Computed values

Cs₃CuF₆ (P1̄), at 2 GPa by DFT (r2SCAN) => net magnetic moment 0.2 μB per atom
LaZn₂HgSi (I4mm) by BLYP => formation energy -0.5 eV per atom
Be₂PbSiP₄ (I4̄) by PET-OMat-S (machine-learned potential) => formation energy -0.2 eV per atom
CoPtAl₂ (P2₁) by DFT-LDA (remark: doubtful: it includes the strain energy of another functional's geometry) => energy of mixing from PtAl and CoAl in the P213 structure 38.06 meV/atom
RbIn4 (I4/mmm) by hybrid DFT (HSE06) => volume 31 Å³ per atom
RbK₄CuO₂Te (P4/mmm) by MACE-MPA-0 (machine-learned potential) => volume 30 Å³ per atom
In2S3 (Fddd) by DFT (PBEsol) => volume 23 Å³ per atom [experiment: In2S3 (R-3c): volume = 21.83 Å³/atom (diffraction)]
FeRh₃Al₂ (P4/mmm) by optPBE-vdW => theoretical band gap 0.0 eV
CuZnAlSe3 (Cm) by DFT (r2SCAN) => formation energy -0.8 eV per atom
LuInOSe₂ (P4/nmm) by DFT-LDA => theoretical smallest direct gap 0.455 eV
Si₃Ge₂Sn (I4̄m2) by PET-MAD-S 1.6 (machine-learned potential) => volume 23 Å³ per atom
CdHg₂Zn₂Se₅ (Imm2) by Stillinger-Weber (force field) => lowest optical phonon at the zone centre (negative if imaginary) 41.16 cm⁻¹
Li₇TaO₆ (R3), uniaxial [0001] strain of -1.2% by r2SCAN50+SOC => theoretical smallest direct gap 9.736 eV
Ti₄N (Pm3̄m) by WC => theoretical band gap 0.0 eV
BeZnS₂ (Pmc2₁) by PET-OMAD-S+D3(BJ) (machine-learned potential) => lowest optical phonon at the zone centre (negative if imaginary) 76.43 cm⁻¹, mean lattice thermal conductivity at 300 K 25.22 W/(m K), mean lattice thermal conductivity at 300 K with a single isotope of each element 27.27 W/(m K)
CsKS (P42/mmc) by mBJ => hole mass (harmonic mean over directions) 2.646 m_e
Zn₂VO₄ (C2/m) by hybrid DFT (HSE06) (remark: doubtful) => theoretical band gap 2.9 eV
WVGeSi₃ (Cm) by hybrid DFT (HSE06) => formation energy -0.3 eV per atom
SrIrRhB₂ (I4̄m2) by MACE-MPA-0 (machine-learned potential) => volume 17 Å³ per atom
Pb5S2Se3 (I4/mmm) by DFT (PBEsol) => lattice constant a 4.263 Å, lattice constant c 30.10 Å, density 8.118 g/cm³, mean distance to the nearest neighbour 2.967 Å
HfSi₃C₄ (R3m) by DFT (r2SCAN) => volume 12 Å³ per atom
Sc₆TaSbO₂ (Fm3̄m) by HSE12s => bulk modulus 110 GPa
InAlBP₃ (Pmn2₁) by DFT (PBEsol) => mean electron effective mass 0.36 electron masses
ordered Ta₂.₅Nb₀.₅Ru (I4/mmm) by HISS => density of states within about 0.4 eV of the Fermi level 0.339 states/eV per atom, shear modulus (Hill average) 122.1 GPa, Young's modulus (Hill average) 315.6 GPa, highest zone-centre vibration of the computed cell 255.8 cm⁻¹, energy of mixing from Ta3Ru and Nb3Ru in the P4/mmm structure -13.97 meV/atom, Poisson's ratio (Hill average) 0.292
Y₂Cu₂Zn (Immm) by DFT (r2SCAN) => formation energy -0.3 eV per atom
RuRh₂Pt (I4̄m2) by hybrid DFT (HSE06) => density of states within about 0.2 eV of the Fermi level 0.883 states/eV per atom, mean Fermi velocity 5.837 10⁵ m/s, shear modulus (Hill average) 180.6 GPa, Young's modulus (Hill average) 453.3 GPa, elastic constant C11 497.3 GPa, elastic constant C12 214.8 GPa
AgGaGeS₄ (I4̄) by PET-OMAD-S (machine-learned potential) => volume 22 Å³ per atom
ZnWO₄ (P2/c), uniaxial [010] strain of +1% by DD-RSH-CAM => theoretical smallest direct gap 5.771 eV
ordered GaTe₀.₅S₀.₅ (P6₃mc) by r2SCAN+D3(BJ) (remark: without LO-TO splitting) => highest zone-center phonon frequency 314 cm⁻¹
ordered Sc₀.₅Al₀.₅N (R3̄m), uniaxial [112̄0] strain of -2.4% by DFT (r2SCAN) => volume 10 Å³ per atom
Cs₂Li₄BiSb (Pmm2) by r2SCAN+D4 => formation energy -0.7 eV per atom
hexagonal MoP by DFT (PBEsol) => density of states within about 0.4 eV of the Fermi level 0.402 states/eV per atom, shear modulus (Hill average) 145.0 GPa, Young's modulus (Hill average) 361.6 GPa, elastic constant C11 365.1 GPa, elastic constant C12 133.6 GPa, elastic constant C13 167.0 GPa